In experiments on Na2ZnGeO4 (Pc), the volume is 13.26 Å³/atom (diffraction). We ran the RPA on the volume (on PBEsol's orbitals) on Na2ZnGeO4 (space group Pc) and found that its RPA equilibrium volume is 13.32 Å^3/atom. We ran the RPA on the volume (on PBEsol's orbitals) on CsIn5S8 (space group C2/m, #12) and found that its RPA equilibrium volume is 23.86 Å^3/atom. Measurements on ZnAl2S4 (Fd-3m) find a volume of 17.88 Å³/atom (diffraction). When spinel zinc aluminum sulfide is calculated with the RPA on the volume (on PBEsol's orbitals), the RPA equilibrium volume is 17.96 Å^3/atom. When chalcopyrite cadmium silicon diarsenide is calculated with the RPA on the volume (on PBEsol's orbitals), the RPA equilibrium volume is 24.04 Å^3/atom. Measurements on HgIn2Se4 (I-4) find a volume of 28.00 Å³/atom (diffraction). When mercury indium selenide (space group I-4, #82) is calculated with the RPA on the volume (on PBEsol's orbitals), the RPA equilibrium volume is 28.28 Å^3/atom. We ran the RPA on the volume (on PBEsol's orbitals) on ordered Cs0.8K0.2Br (space group R-3m, #166) and found that its RPA equilibrium volume is 44.60 Å^3/atom. We ran the RPA on the volume (on PBEsol's orbitals) on Rb2Li2SiO4 (space group P-1, #2) and found that its RPA equilibrium volume is 14.18 Å^3/atom. As measured, BaSe (Fm-3m) has a volume of 35.94 Å³/atom (diffraction). We ran the RPA on the volume (on PBEsol's orbitals) on rock salt barium monoselenide and found that its RPA equilibrium volume is 35.96 Å^3/atom. We ran the RPA on the volume (on PBEsol's orbitals) on Li4SiO4 (space group Cmcm) and found that its RPA equilibrium volume is 9.00 Å^3/atom. When Li3RhO3 (space group P-1) is calculated with the RPA on the volume (on PBEsol's orbitals), the RPA equilibrium volume is 8.91 Å^3/atom. When magnesium hexafluorostannate (space group R-3, #148) is calculated with the RPA on the volume (on PBEsol's orbitals), the RPA equilibrium volume is 13.30 Å^3/atom. We ran the RPA on the volume (on PBEsol's orbitals) on kesterite Na2ZnSnS4 and found that its RPA equilibrium volume is 24.18 Å^3/atom. Measurements on Na2O2 (P-62m) find a volume of 12.40 Å³/atom (diffraction). When Na2O2 (space group P-62m) is calculated with the RPA on the volume (on PBEsol's orbitals), the RPA equilibrium volume is 12.34 Å^3/atom. We ran the RPA on the volume (on PBEsol's orbitals) on AgGaI4 (space group I-4, #82) and found that its RPA equilibrium volume is 38.56 Å^3/atom. When La2CdGeO6 (space group R-3, #148) is calculated with the RPA on the volume (on PBEsol's orbitals), the RPA equilibrium volume is 12.96 Å^3/atom. Experimentally, Cs2PdI2Br4 (I4/mmm) has a volume of 36.38 Å³/atom (diffraction). When Cs2PdI2Br4 (space group I4/mmm, #139) is calculated with the RPA on the volume (on PBEsol's orbitals), the RPA equilibrium volume is 35.81 Å^3/atom. When NaVMoO6 (space group Cm, #8) is calculated with the RPA on the volume (on PBEsol's orbitals), the RPA equilibrium volume is 12.90 Å^3/atom. Experiment gives Li3BN2 (P42/mnm) a volume of 9.45 Å³/atom (diffraction). We ran the RPA on the volume (on PBEsol's orbitals) on Li3BN2 (space group P42/mnm) and found that its RPA equilibrium volume is 9.32 Å^3/atom. We ran the RPA on the volume (on PBEsol's orbitals) on Fr3Ra2SbBr4 (space group R-3m) and found that its RPA equilibrium volume is 47.80 Å^3/atom. Experiment gives RbBr (Fm-3m) a volume of 40.65 Å³/atom (diffraction). When rock salt rubidium bromide (space group Fm-3m, #225) is calculated with the RPA on the volume (on PBEsol's orbitals), the RPA equilibrium volume is 40.22 Å^3/atom. We ran the RPA on the volume (on PBEsol's orbitals) on NaBiGa2O6 (space group R3, #146) and found that its RPA equilibrium volume is 11.37 Å^3/atom. When NaNbTeO6 (space group R3, #146) is calculated with the RPA on the volume (on PBEsol's orbitals), the RPA equilibrium volume is 12.38 Å^3/atom. When CsLuS2 (space group R-3m, #166) is calculated with the RPA on the volume (on PBE's orbitals), the RPA equilibrium volume is 27.68 Å^3/atom. We ran the RPA on the volume (on PBEsol's orbitals) on Na3LiGe2O6 (space group P21) and found that its RPA equilibrium volume is 13.13 Å^3/atom.